DFT results

According to DFT (PBEsol), trigonal AgNiB2Br8 [P-3m1, no. 164] has an electron spin polarization in an energy window around E_F of -98.55 % and a largest on-site spin moment of 0.840 Bohr magnetons.
At the DFT (PBEsol) level, Au3Cu [P63/mmc] shows an atomic volume of 16 A^3/atom. Experiment gives Au3Cu (Pm-3m) a volume of 15.76 Å³/atom (diffraction).
According to rev-vdW-DF2, orthorhombic H5AsCl2 [Imm2, no. 44] has a ρ of 1.624 g/cm³, an average nearest-neighbor distance of 1.532 Å, a lattice constant a of 6.346 Å, a lattice constant b of 6.946 Å, a unit cell dimension c of 6.999 Å and a mean As-site bond distance (CN = 4) of 1.525 Å.
At the LDA (VWN) level, monoclinic CoFe3 [P2/m, no. 10] shows a computed band gap of 0.0 eV.
At the DFT (PBEsol) level, tetragonal BiAg3Se4 [I-42m, no. 121] (biaxially strained by -2.4% in the (001) plane) shows a D(E) averaged from about 0.2 eV below to about 0.2 eV above E_F of 0.580 states/eV per atom, a ΔE vs. the undeformed cell of 2.900 meV/atom and a ⟨σ_∥⟩ (tension positive) of -0.673 GPa.
At the HSE06 hybrid DFT level, tetragonal scheelite bismuth vanadium tetraoxide [I41/a, no. 88] shows a computed band gap of 3.4 eV.
According to DFT-LDA, cubic ordered Hf3Sn0.5Si0.5 [Pm-3, no. 200] has an atomic volume of 19 A^3/atom.
According to HSE06 hybrid DFT, rhombohedral CuGaO2 [R-3m, no. 166] (keeping the AuCuO2 lattice) has a computed minimum vertical band gap of 2.020 eV. As measured, unstrained CuGaO2 (Pna21) has a band gap of 1.47 eV (powder, diffuse reflectance absorption edge).
At the r2SCAN meta-GGA level, rhombohedral Be5Cd3Te8 [R3m, no. 160] shows a ρ of 5.367 g/cm³, an average nearest-neighbor distance of 2.531 Å, a lattice constant a of 4.214 Å, a unit cell dimension c of 84.70 Å and a mean Be-site bond distance (CN = 4) of 2.520 Å.
At the DFT (PBEsol) level, NbMoTi2O8 [C222] (remark: doubtful: the average over energy may be far from the value at the Fermi level itself, and can even change the other way) shows a D(E) averaged from about 0.4 eV below to about 0.4 eV above E_F of 0.444 states/eV per atom.
According to DFT-LDA, trigonal ReAg2F6 [P-3m1, no. 164] has a net magnetization of 0.3 Bohr magnetons per atom.
At the DFT (PBEsol) level, gamma-trisilicon tetranitride [Fd-3m, no. 227] (biaxially strained by +1.5% in the (111) plane) shows a median optical transition energy of 9.666 eV, a ΔE vs. the undeformed cell of 8.972 meV/atom and a ⟨σ_∥⟩ (tension positive) of 11.48 GPa.